compound & symmetry & system & method & remark & result & experimental value \\
\hline
ordered Ge0.25Si0.75O2 & Pmmm, no. 47 & point defect Ga_{Si} (site 2 of 3), site fraction 1/12 & DFT-PBEsol & - & substitution energy 4.27 eV & - \\
C7Si5 & P1, no. 1 & - & hybrid DFT (HSE06) & - & calculated band gap 1.78 eV & - \\
Pt2Se6Sn & C2/m, no. 12 & isolated sheet, layer count 1 & r2SCAN+rVV10 & - & calculated smallest direct gap 1.559 eV & - \\
Li2RuSb2 & Cmcm & - & DFT (LDA) & - & volume 20.6 Å³/atom & - \\
zeta-C3Nb4 & - & point defect B_{C} (site 2 of 2), site fraction 1/12 & PET-OMat-S (machine-learned potential) & - & substitution energy 0.14 eV & - \\
GaIn2S3Se & P3m1, no. 156 & point defect Cd_{In} (6-fold site), site fraction 1/8 & rev-vdW-DF2 & - & density of states within about 0.4 eV of the Fermi level 0.328 states/eV per atom & - \\
K2S2Se & Cmc21, no. 36 & - & PBE+D4 & - & mean electron effective mass 0.58 m_e & - \\
alpha-OPb & - & isolated sheet, number of layers: 2 & DFT-PBEsol & - & calculated band gap 1.89 eV & bulk OPb (tetragonal alpha-OPb, P4/nmm): band gap = 1.9 eV (optical measurement) \\
Zr2Te3Se & - & sheet & DFT-PBEsol & doubtful & work function 4.93 eV & - \\
orthorhombic B2Ru & - & (100) surface plane, 5.7 Å slab & DFT-PBEsol & - & density of states within about 0.2 eV of the Fermi level 0.363 states/eV per atom & - \\
Al2AsInP2 & P3m1, no. 156 & point defect Si_{As}, site fraction 1/9 & DFT (LDA) & doubtful & net spin moment of the cell 0.453 μB; largest spin moment on one atom 0.087 μB & - \\
GeN4Si2 & I-42d, no. 122 & point defect B_{Ge}, site fraction 1/4 & DFT (r2SCAN) & - & net spin moment of the cell 1 μB; largest spin moment on one atom 0.071 μB & - \\
ferroelectric LiTaO3 & R3c & - & PET-OMat-S (machine-learned potential) & - & bulk modulus 124 GPa & bulk modulus = 125.9 GPa (single crystal, 298 K, constant E, Reuss value from measured single-crystal elastic constants) \\
Cu2O3Sr & Pmmn, no. 59 & (100) surface plane, 8.0 Å slab & DFT-PBE & - & mean distance to the nearest neighbour 1.990 Å; distance between the film's outermost nuclei 6.229 Å; shortest distance between two atoms 1.869 Å & - \\
Co2MoNb3 & Fmm2, no. 42 & - & DFT-PBEsol & - & volume 14.7 Å³/atom & - \\
h-MgO & P63/mmc, no. 194 & neutral point defect Mg_{i}, Mg-rich limit, 32-atom supercell & DFT (r2SCAN) & doubtful: it includes the strain energy of another functional's geometry & formation energy 6.26 eV & - \\